DFT results

When a (100) slab of Ta4NbC5 [C2/m] (9.1-Å-thick slab) is calculated with r2SCAN meta-GGA, the workfunction is 4.17 eV. When a thin film exposing the (010) face of Ti2SiGe (~7 Å thick, indexed on the ordered crystal's axes, outermost Ge replaced by Pb) is calculated with DFT (PBEsol), the workfunction is 4.19 eV. When the (010) surface of TaNb [Cmmm] (9.3 Å film) is calculated with optB88-vdW, the workfunction is 5.05 eV. When a (001) slab of CoNiSi2 [P2_1] (13.3-Å-thick slab) is calculated with DFT (PBEsol), the workfunction is 4.83 eV. When a (001) slab of MnP-type NiSi (14.0-Å-thick slab) is calculated with DFT (PBEsol), the workfunction is 4.53 eV. In experiments on NiSi (Pnma), the work function is 4.84 eV (approximate value). We ran r2SCAN meta-GGA on the (11-20) surface of CaMn2P2 [P-3m1] (5.6 Å film) (remark: doubtful) and found that its workfunction is 3.40 eV. We ran DFT-LDA on a (11-20) slab of PtNiAl3 [P3m1] (8.3-Å-thick slab) and found that its workfunction is 4.90 eV. When a (0001) slab of hcp Cd [P6_3/mmc] (10.6-Å-thick slab) is calculated with DFT (PBEsol), the workfunction is 3.99 eV. In the lab, Cd (P63/mmc) shows a work function of 4.13 eV. When a (11-20) slab of PdCoO2 delafossite (4.2-Å-thick slab) is calculated with r2SCAN meta-GGA, the workfunction is 4.69 eV. Experimentally, PdCoO2 (R-3m) has a work function of 7.8 eV (single crystal, (0001) face, scanning tunnelling microscopy). When a (111) slab of FeCo3 [Pm-3m] (4.0-Å-thick slab) is calculated with r2SCAN meta-GGA, the workfunction is 4.83 eV. When a (010) slab of BiVN2F2 [Cmmm] (7.5-Å-thick slab) is calculated with DFT (PBE), the workfunction is 5.73 eV. When the (110) surface of rock-salt ZnO [Fm-3m] (10.7 Å film) is calculated with DFT (PBE), the workfunction is 5.13 eV. In the lab, ZnO (wurtzite, P63mc) shows a work function of 4.5 eV (nominal, varies with doping and surface). When the (010) surface of RuCo5Ni [Cm] (5.1 Å film) is calculated with DFT (PBE), the workfunction is 4.45 eV. When a thin film exposing the (001) face of MnO (~11 Å thick, outermost Mn replaced by Co) is calculated with DFT (PBE), the workfunction is 3.90 eV. We ran WC on a (100) slab of Pd2GeSi [Pmn2_1] (3.5-Å-thick slab) and found that its workfunction is 4.73 eV. We ran DFT (PBE) on a (100) slab of Hf2CSi [Pmn2_1] (8.0-Å-thick slab) and found that its workfunction is 3.73 eV. We ran DFT (PBEsol) on the (111) surface of Mg3Cd [Pm-3m] (7.6 Å film) and found that its workfunction is 3.92 eV. We ran r2SCAN meta-GGA on the (0001) surface of WMo2 [P-3m1] (13.6 Å film) and found that its workfunction is 4.09 eV. When the (10-10) surface of delafossite AgCrO2 [R-3m] (4.4 Å film) is calculated with optB88-vdW (remark: not the ground state), the workfunction is 4.57 eV. When a 2D sheet of Ta2WS6 [Cm] (2 monolayers) is calculated with DFT (PBEsol), the workfunction is 6.01 eV. We ran DFT (PBEsol) on the (001) surface of C54 TiGe2 [Fddd] (8.8 Å film) and found that its workfunction is 4.15 eV. We ran r2SCAN+rVV10 on the (11-20) surface of SnCSi6 [R3m] (11.2 Å film) and found that its workfunction is 4.27 eV. When a thin film exposing the (0001) face of Au2InGa2 (ca. 13 Å thick, in the ordered crystal's own setting) is calculated with DFT-LDA, the workfunction is 4.38 eV. When the (100) surface of HgIn2 [I4/mmm] (6.8 Å film) is calculated with DFT (PBEsol), the workfunction is 4.20 eV. We ran r2SCAN meta-GGA on a (0001) slab of hexagonal VSi2 (10.6-Å-thick slab) (remark: doubtful) and found that its workfunction is 4.09 eV. Measurements on VSi2 (P6222) find a work function of 3.2 eV (298 K). We ran rev-vdW-DF2 on a sheet of H2CoO2 [P-3m1] (1 layer) and found that its workfunction is 2.23 eV. When the (010) surface of ZrTiSi4 [Pmmn] (7.2 Å film) is calculated with DFT-LDA, the workfunction is 4.61 eV. When a (101) slab of CuO [P4_2/mmc] (5.1-Å-thick slab) is calculated with PBE+D3(BJ), the workfunction is 5.54 eV. As measured, CuO (C2/c) has a work function of 5.34 eV (photoelectric threshold of semiconductor, surface possibly not fully clean). We ran DFT (PBE) on the point defect Bi_Te in a sheet of HfTeS2 (with 12.5% bismuth) (remark: doubtful) and found that its workfunction is 4.63 eV. When the (110) surface of TiVMnFe [P4mm] (4.1 Å film) is calculated with DFT (PBEsol) (remark: doubtful), the workfunction is 4.45 eV. We ran DFT (PBEsol) on a 2D sheet of YCI and found that its workfunction is 4.50 eV. When a (110) slab of PtInGa [F-43m] (4.4-Å-thick slab) is calculated with revPBE, the workfunction is 3.80 eV.